crystal & symmetry & method & result & lab value \\
\hline
scheelite-type NaIO$_4$ & No. 88 & B3LYP & calculated energy gap 4.1 eV & - \\
B20 CoSi & - & HSE & isotropic shear modulus 113 GPa; aggregate Young's modulus 287 GPa; polycrystalline Poisson's ratio ν 0.269; stiffness matrix element C11 342 GPa; stiffness matrix element C12 141 GPa; stiffness matrix element C13 141 GPa & C11 354.3 GPa (single crystal, 6.5 K, sound velocities), C12 131.3 GPa (single crystal, 300 K) \\